Simulation summary

Compound; Symmetry; Case; Functional; Remark; Result; experiment
Pb2TiSnO6; #99; uniaxially strained by +2% along [110]; LDA; doubtful: it relaxed to a cell whose proportions differ from the given one's by over 8%; volume 12.7 Å³/atom; -
In4PO4Cl; #12; -; LDA; -; volume 17.5 Å³/atom; -
α-zirconium; -; -; LDA; -; "density of states within about 0.2 eV of the Fermi level 1.038 states/eV per atom; mean Fermi velocity 3.471 10⁵ m/s"; -
La2NiTiO6; #123; -; PBE; -; "density of states within about 0.2 eV of the Fermi level 0.179 states/eV per atom; spin polarisation near the Fermi level 6.78 %; largest spin moment on one atom 0.372 μB"; La2NiTiO6 (P21/c): ordered moment 2.05 μB (for Ni, 1.5 K, neutron powder diffraction)